Calculated properties

We ran PET-OMat-S (machine-learned potential) on In1 N5 Sc2 Y2 (space group R3m, #160) and found that its second-order elastic constant C44 is 93.74 GPa.
When Li1 S6 Sb1 Ti2 (space group R3, #146) is calculated with SevenNet-l3i5 (machine-learned potential), the second-order elastic constant C44 is 13.84 GPa, the Poisson's ratio (Voigt–Reuss–Hill average) is 0.337, the speed of sound (longitudinal, polycrystalline) is 4.627 km s⁻¹, the shear sound speed (polycrystalline) is 2.295 km s⁻¹ and the Debye characteristic temperature from elastic data is 282.3 K.
When Al6 As6 Bi1 Ga1 (space group R3m, #160) is calculated with MACE-MPA-0 (machine-learned potential), the second-order elastic constant C44 is 25.42 GPa.
When Al1 Ga1 N1 P1 (space group P3m1, #156) is calculated with DFT (PBEsol), the second-order elastic constant C44 is 47.96 GPa.
When Co8 Mo3 Ti1 (space group P-4m2, #115) is calculated with MACE-MPA-0 (machine-learned potential), the second-order elastic constant C44 is 77.43 GPa, the Poisson's ratio (Voigt–Reuss–Hill average) is 0.315, the speed of sound (longitudinal, polycrystalline) is 5.555 km s⁻¹, the shear sound speed (polycrystalline) is 2.889 km s⁻¹ and the Debye characteristic temperature from elastic data is 418.2 K.
We ran MACE-MPA-0 (machine-learned potential) on Fe1 Ge2 Ni1 O6 (space group R-3, #148) (remark: not the ground state) and found that its second-order elastic constant C44 is 15.68 GPa.
When rock-salt mercuric sulfide (space group Fm-3m, #225) is calculated with r2SCAN meta-GGA, the second-order elastic constant C44 is 25.27 GPa, the Poisson's ratio (Voigt–Reuss–Hill average) is 0.404, the speed of sound (longitudinal, polycrystalline) is 3.280 km s⁻¹, the shear sound speed (polycrystalline) is 1.314 km s⁻¹ and the Debye characteristic temperature from elastic data is 160.2 K. As measured, HgS (cinnabar, P3121) has a longitudinal speed of sound of 2.4 km/s and a transverse speed of sound of 1.27 km/s. As measured, HgS (phase not stated) has a Debye temperature of 152 K (calorimetric, extrapolated to 0 K).
We ran MACE-MPA-0 (machine-learned potential) on Al1 N5 Sc4 (space group R-3m, #166) and found that its second-order elastic constant C44 is 141.1 GPa, its Poisson's ratio (Voigt–Reuss–Hill average) is 0.209, its speed of sound (longitudinal, polycrystalline) is 9.855 km s⁻¹, its shear sound speed (polycrystalline) is 5.977 km s⁻¹ and its Debye characteristic temperature from elastic data is 887.0 K.
When MgGeN2 (magnesium germanium nitride) (space group P-6m2, #187) is calculated with PET-OMat-S (machine-learned potential), the second-order elastic constant C44 is 133.2 GPa.
When Ge1 Si1 (space group R3, #146) is calculated with DFT (PBE) (remark: doubtful), the second-order elastic constant C44 is 51.45 GPa, the Poisson's ratio (Voigt–Reuss–Hill average) is 0.194, the Vickers hardness (empirical model) is 7.812 GPa, the speed of sound (longitudinal, polycrystalline) is 5.677 km s⁻¹, the shear sound speed (polycrystalline) is 3.497 km s⁻¹ and the Debye characteristic temperature from elastic data is 424.8 K.
When B2 N1 P1 (space group P-6m2, #187) is calculated with rev-vdW-DF2, the second-order elastic constant C44 is 8.94 GPa and the Poisson's ratio (Voigt–Reuss–Hill average) is 0.293.
We ran PET-OMat-S (machine-learned potential) on Mo1 N2 W1 (space group P-3m1, #164) and found that its second-order elastic constant C44 is 281.0 GPa.
We ran PET-OMat-S (machine-learned potential) on Cd3 S4 Te1 Zn2 (space group I-4m2, #119) and found that its second-order elastic constant C44 is 23.93 GPa, its Poisson's ratio (Voigt–Reuss–Hill average) is 0.338, its speed of sound (longitudinal, polycrystalline) is 4.085 km s⁻¹, its shear sound speed (polycrystalline) is 2.021 km s⁻¹ and its Debye characteristic temperature from elastic data is 229.9 K.
When Al2 Ga1 P3 (space group P3m1, #156) is calculated with PET-MAD-S 1.6 (machine-learned potential), the second-order elastic constant C44 is 42.11 GPa, the Poisson's ratio (Voigt–Reuss–Hill average) is 0.250, the Vickers hardness (empirical model) is 7.230 GPa, the speed of sound (longitudinal, polycrystalline) is 6.996 km s⁻¹, the shear sound speed (polycrystalline) is 4.039 km s⁻¹ and the Debye characteristic temperature from elastic data is 488.4 K.
When C2 Ge1 Si3 (space group P3m1, #156) is calculated with PET-OMat-S (machine-learned potential), the second-order elastic constant C44 is 43.57 GPa, the Poisson's ratio (Voigt–Reuss–Hill average) is 0.324, the Vickers hardness (empirical model) is 8.032 GPa, the speed of sound (longitudinal, polycrystalline) is 7.333 km s⁻¹, the shear sound speed (polycrystalline) is 3.740 km s⁻¹ and the Debye characteristic temperature from elastic data is 528.4 K.
When B1 zirconium mononitride is calculated with r2SCAN meta-GGA, the second-order elastic constant C44 is 124.4 GPa, the Poisson's ratio (Voigt–Reuss–Hill average) is 0.252, the speed of sound (longitudinal, polycrystalline) is 8.097 km s⁻¹, the shear sound speed (polycrystalline) is 4.665 km s⁻¹ and the Debye characteristic temperature from elastic data is 672.4 K. When it is measured, the C44 is 138 GPa (rock salt), the Poisson's ratio is 0.25 and the Debye temperature is 515 K (calorimetric).
We ran PET-OMat-S (machine-learned potential) on Mg2MnRhNi4C2 (space group I4/mmm) (remark: not the ground state) and found that its second-order elastic constant C44 is 75.04 GPa.
When O6 Pb2 Ti1 Zr1 (space group Fm-3m, #225) is calculated with DFT (PBE), the second-order elastic constant C44 is 2.10 GPa and the Poisson's ratio (Voigt–Reuss–Hill average) is 0.440.
When Ag2PtGa (space group F-43m) is calculated with DFT (PBE), the second-order elastic constant C44 is 26.33 GPa.
When wurtzite mercuric telluride (started as wurtzite) is calculated with MACE-MPA-0 (machine-learned potential), the second-order elastic constant C44 is 11.32 GPa, the Poisson's ratio (Voigt–Reuss–Hill average) is 0.333, the speed of sound (longitudinal, polycrystalline) is 2.678 km s⁻¹, the shear sound speed (polycrystalline) is 1.340 km s⁻¹ and the Debye characteristic temperature from elastic data is 134.2 K. Measurements on HgTe (F-43m) find a Poisson's ratio of 0.35 (290 K, Hill average from single-crystal stiffnesses), a longitudinal speed of sound of 2.76 km/s (298 K) and a Debye temperature of 141 K (from elastic constants, from ultrasonic elastic constants).
When Mo3 N4 Ti1 (space group P-6m2, #187) is calculated with PET-OMat-S (machine-learned potential), the second-order elastic constant C44 is 212.7 GPa.
We ran r2SCAN meta-GGA on Pd (space group Fm-3m) and found that its second-order elastic constant C44 is 65.23 GPa. Measurements on it find a C44 of 71.73 GPa (fcc, single crystal, 300 K, adiabatic).
We ran DFT-LDA on wurtzite indium(III) nitride (space group P63mc, #186) and found that its second-order elastic constant C44 is 49.40 GPa, its Poisson's ratio (Voigt–Reuss–Hill average) is 0.327, its Vickers hardness (empirical model) is 8.512 GPa, its speed of sound (longitudinal, polycrystalline) is 5.599 km s⁻¹, its shear sound speed (polycrystalline) is 2.837 km s⁻¹ and its Debye characteristic temperature from elastic data is 381.6 K. As measured, InN (P63mc) has a Vickers hardness of 11.2 GPa and a Debye temperature of 660 K (calorimetric, fit over narrow temperature range, heat capacity Debye fit). As measured, InN (P63mc) has a C44 of 55 GPa (film, grazing-incidence inelastic x-ray scattering).
When As1 B1 In2 P2 (space group I-4m2, #119) is calculated with MACE-MPA-0 (machine-learned potential), the second-order elastic constant C44 is 14.67 GPa, the Poisson's ratio (Voigt–Reuss–Hill average) is 0.390, the Vickers hardness (empirical model) is 2.488 GPa, the speed of sound (longitudinal, polycrystalline) is 4.346 km s⁻¹, the shear sound speed (polycrystalline) is 1.849 km s⁻¹ and the Debye characteristic temperature from elastic data is 223.2 K.
We ran DFT (PBEsol) on L12 ScGa3 (space group Pm-3m) and found that its second-order elastic constant C44 is 41.87 GPa, its Poisson's ratio (Voigt–Reuss–Hill average) is 0.277, its speed of sound (longitudinal, polycrystalline) is 4.750 km s⁻¹, its shear sound speed (polycrystalline) is 2.638 km s⁻¹ and its Debye characteristic temperature from elastic data is 343.0 K.
When Hg5 Se1 Te4 (space group R3m, #160) is calculated with PET-OMAD-S (machine-learned potential), the second-order elastic constant C44 is 9.70 GPa, the Poisson's ratio (Voigt–Reuss–Hill average) is 0.377, the speed of sound (longitudinal, polycrystalline) is 2.687 km s⁻¹, the shear sound speed (polycrystalline) is 1.193 km s⁻¹ and the Debye characteristic temperature from elastic data is 124.3 K.
We ran PET-OMAD-S (machine-learned potential) on C2 Nb1 Si1 (space group P63mc, #186) and found that its second-order elastic constant C44 is 48.95 GPa, its Poisson's ratio (Voigt–Reuss–Hill average) is 0.325, its speed of sound (longitudinal, polycrystalline) is 7.765 km s⁻¹, its shear sound speed (polycrystalline) is 3.950 km s⁻¹ and its Debye characteristic temperature from elastic data is 572.8 K.
When As4 Ga5 N1 (space group R3m, #160) is calculated with PET-OMat-S (machine-learned potential), the second-order elastic constant C44 is 33.34 GPa, the Poisson's ratio (Voigt–Reuss–Hill average) is 0.293, the Vickers hardness (empirical model) is 4.757 GPa, the speed of sound (longitudinal, polycrystalline) is 4.569 km s⁻¹, the shear sound speed (polycrystalline) is 2.471 km s⁻¹ and the Debye characteristic temperature from elastic data is 296.1 K.
We ran PET-OMat-S (machine-learned potential) on SnSi6Ge7 (space group R3) and found that its second-order elastic constant C44 is 42.73 GPa, its Poisson's ratio (Voigt–Reuss–Hill average) is 0.213, its Vickers hardness (empirical model) is 7.197 GPa, its speed of sound (longitudinal, polycrystalline) is 5.631 km s⁻¹, its shear sound speed (polycrystalline) is 3.398 km s⁻¹ and its Debye characteristic temperature from elastic data is 394.1 K.
We ran PET-OMat-S (machine-learned potential) on Au5 Co3 (space group P4mm, #99) and found that its second-order elastic constant C44 is 31.15 GPa.
When Ta5W2C7 (space group R-3m) is calculated with PET-OMat-S (machine-learned potential), the second-order elastic constant C44 is 189.0 GPa, the Poisson's ratio (Voigt–Reuss–Hill average) is 0.279, the speed of sound (longitudinal, polycrystalline) is 6.118 km s⁻¹, the shear sound speed (polycrystalline) is 3.388 km s⁻¹ and the Debye characteristic temperature from elastic data is 505.0 K.
When N2 Ta1 V1 (space group P-3m1, #164) is calculated with MACE-MPA-0 (machine-learned potential), the second-order elastic constant C44 is 95.38 GPa, the Poisson's ratio (Voigt–Reuss–Hill average) is 0.313, the speed of sound (longitudinal, polycrystalline) is 6.288 km s⁻¹, the shear sound speed (polycrystalline) is 3.279 km s⁻¹ and the Debye characteristic temperature from elastic data is 507.8 K.